First-principles data

L21 Ru2VGa was studied in r²SCAN, where its volume per atom equals 13.3 Å3/atom.

Within r²SCAN, rhombohedral Li2Pr2Cu15 (R-3m) is found to have a volume per atom of 14.0 Å3/atom.

Within r²SCAN, post-perovskite CaPtO3 is found to have a volume per atom of 11.4 Å3/atom. In experiments on CaPtO3 (Cmcm), the volume is 11.40 Å³/atom (diffraction).

hexagonal Ba3BiBO3 (P6_3/mmc) was studied in r2SCAN+rVV10, where its volume per atom equals 24.9 Å3/atom.